Computed values

## CoPTa2 (Amm2)
DFT-r2SCAN results
density of electronic states g(E) within roughly 0.2 eV on either side of the Fermi level: 0.862 states/eV per atom
average electron speed at the Fermi level: 2.908 10⁵ m/s
polarization-averaged intraband plasma energy: 4.154 eV
ρ0λ averaged over transport directions: 9.510 10⁻¹⁶ Ω m²

## Cl8InK2Tl (I-4), at 1 GPa
DFT-PBEsol results
remark: without LO-TO splitting
highest optical phonon frequency at Γ: 314 cm-1

## Hf4S9TeZr (P3m1), +1.5% uniaxial strain along [11-20]
rVV10 results
V/N: 23.8 Å³/atom

## ZnTe (zinc telluride) (I4/m)
MACE-MPA-0 (machine-learned potential) results
V/N: 35.8 Å³/atom
experiment: ZnTe (F-43m): volume = 28.08 Å³/atom (diffraction)

## Ag3Al2Cu (P3m1)
DFT-r2SCAN results
electrical resistivity at 300 K: 10.3 μΩ cm

## AlSb (aluminum antimonide) (P63/mmc)
DFT-PBEsol results
lowest zone-center optical phonon frequency (negative if imaginary): 105.9 cm-1

## CGe3Si2 (Imm2), +1% biaxial strain in the (001) plane, other dimensions held
DFT-PBEsol results
density of electronic states g(E) within roughly 0.2 eV on either side of the Fermi level: 0.049 states/eV per atom
strain energy: 2.491 meV per atom
average in-plane stress (σxx + σyy)/2 (tensile > 0): 2.207 GPa

## AsGa3P2 (I-4m2), -3% biaxial strain in the (001) plane, other dimensions held
DFT-PBEsol results
lowest zone-center optical phonon frequency (negative if imaginary): 72.35 cm-1

## α-titanium, -1.2% biaxial strain in the (10-10) plane
EAM (force field) results
V/N: 17.4 Å³/atom
experiment: unstrained Ti (P63/mmc): volume = 17.64 Å³/atom (diffraction)

## CsH2KO2 (P1)
DFT-r2SCAN results
V/N: 16.8 Å³/atom

## Ag2Ga2S3Te (C2)
DFT-r2SCAN results
lowest zone-center optical phonon frequency (negative if imaginary): 24.28 cm-1

## NiGa2S4 (nickel gallium sulfide) (C2/m)
DFT-HSE06 results
calculated VBM–CBM gap: 1.80 eV
experiment: NiGa2S4 (P-3m1): band gap = 1.6 eV (0 K, indirect absorption edge against temperature)

## Na2La4Ta2S11O (P1), at 6 GPa
DFT-PBEsol results
remark: doubtful
ε∞ (isotropic average): 9.227
mean long-wavelength refractive index: 3.038

## Pb5SSe3Te (R3m)
DFT-PBEsol results
C33: 74.94 GPa
C44: 47.69 GPa
Voigt-Reuss-Hill Poisson ratio ν_VRH: 0.263
longitudinal sound velocity vl (polycrystalline): 3.346 km s⁻¹
polycrystalline shear wave velocity: 1.899 km s⁻¹
ΘD (elastic): 205.1 K

## Ga7As3Sb4 (R3m)
DFT-PBEsol results
compression modulus: 57 GPa

## monoclinic tungsten diphosphide
PET-OMAD-S (machine-learned potential) results
remark: without LO-TO splitting
highest optical phonon frequency at Γ: 471 cm-1
experiment: highest zone-centre phonon = 508 cm⁻¹ (single crystal, Raman scattering)

## Br3ClCs2I2Sn (Fmm2)
DFT-r2SCAN results
formation enthalpy: -1.49 eV atom⁻¹

## CdO3V (Cmcm)
DFT-r2SCAN results
mass per unit volume: 4.345 g/cm3
mean NN distance: 1.862 Å
lattice parameter along the a axis: 5.520 Å
b lattice parameter: 11.04 Å
lattice parameter c: 5.304 Å
average nearest-neighbor distance at the 5-coordinate Cd site: 2.246 Å

## Ti2CSb (R-3m)
PET-OMat-S (machine-learned potential) results
formation enthalpy: -0.68 eV atom⁻¹

## As2RhRuSr (I-4m2)
DFT-HSE06 results
remark: without LO-TO splitting
highest optical phonon frequency at Γ: 278 cm-1

## As2BrCClSr2 (Cm), -1.5% uniaxial strain along [010]
SevenNet-0+D3(BJ) (machine-learned potential) results
remark: doubtful: it relaxed to a cell whose proportions differ from the given one's by over 8%
V/N: 26.7 Å³/atom

## chi-Co3W, -3% biaxial strain in the (10-10) plane
EAM (force field) results
V/N: 12.2 Å³/atom
experiment: unstrained Co3W (P63/mmc): volume = 11.69 Å³/atom (diffraction)

## 2H-niobium diselenide (P63/mmc), +4.5% shear strain between [1-100] and [0001]
vdW-DF-cx results
remark: without LO-TO splitting
highest optical phonon frequency at Γ: 295 cm-1

## Mg6ZnO7 (I4/mmm), +1.6% biaxial strain in the (110) plane
DFT-HSE06 results
calculated minimum direct energy gap: 5.309 eV